Q: What does GW (G0W0@r²SCAN) give for chalcopyrite CuGaTe$_{2}$?
A: The computed E$_{g}$ (direct) is 1.41 eV, the computed E$_{g}$ (with SOC) is 1.23 eV and the computed direct band gap with SOC is 1.23 eV.
When it is measured, the band gap is 1.24 eV (300 K, p-type) and the band gap is 1.18 eV (chalcopyrite).

Q: What does HSE06 give for Rb$_{2}$Cu(O$_{2}$)Cl$_{4}$ (space group I4/mmm)?
A: The computed E$_{g}$ (direct) is 3.11 eV.

Q: What does HSE06 give for NiPdI4 (space group C2/m)?
A: The computed E$_{g}$ (direct) is 1.03 eV.

Q: What does G0W0@HSE06 give for gamma-CuI (space group F-43m) (on the r2SCAN+rVV10 structure)?
A: The computed E$_{g}$ (direct) is 3.39 eV.
As measured, it has a band gap of 3.12 eV (γ, zincblende, direct).

Q: What does G0W0@r²SCAN give for chalcopyrite AgGaS$_{2}$ (at the r2SCAN geometry)?
A: The computed E$_{g}$ (direct) is 2.59 eV.
In experiments on it, the band gap is 2.6 eV.

Task: estimate the G0W0@HSE06 result for Sr$_{3}$Cu$_{2}$Sc$_{2}$O$_{5}$S$_{2}$ (space group I4/mmm) (at the r2SCAN geometry).
Answer: computed E$_{g}$ (direct) 3.66 eV
In the lab, it shows a band gap of 3.11 eV (powder, diffuse reflectance).

Task: estimate the G0W0@HSE06 result for Cs$_{3}$Cu$_{2}$I$_{5}$ (space group Pnma) (structure relaxed with r2SCAN+rVV10).
Answer: computed E$_{g}$ (direct) 4.95 eV
Measurements on it find an optical gap of 4.1 eV (300 K, lowest peak of the photoluminescence excitation spectrum).

Q: What does GW (G0W0@r²SCAN) give for TlCuZrSe3 (space group Cmcm)?
A: The computed E$_{g}$ (direct) is 1.13 eV, the computed E$_{g}$ (with SOC) is 1.06 eV and the computed direct band gap with SOC is 1.09 eV.

Q: What does G0W0@r²SCAN give for tetragonal NdVO$_{4}$ (at the r2SCAN geometry) (remark: 4f levels left out)?
A: The computed E$_{g}$ (direct) is 4.95 eV.
In the lab, it shows a band gap of 3.72 eV (optical absorption).

Q: What does GW (G0W0@r²SCAN) give for AgInTeSe (space group Cc)?
A: The computed E$_{g}$ (direct) is 1.06 eV, the computed E$_{g}$ (with SOC) is 0.96 eV and the computed direct band gap with SOC is 0.96 eV.

Q: What does HSE06 give for thiospinel FeCr$_{2}$S$_{4}$?
A: The computed E$_{g}$ (direct) is 1.98 eV.

Task: estimate the GW (G0W0@r²SCAN) result for Ag$_{2}$GeS$_{3}$ (space group Cmc2$_{1}$).
Answer: computed E$_{g}$ (direct) 1.99 eV, computed E$_{g}$ (with SOC) 1.88 eV and computed direct band gap with SOC 1.95 eV
When it is measured, the smallest direct gap is 2.13 eV (powder, UV-vis diffuse reflectance) and the band gap is 1.98 eV (optical absorption edge).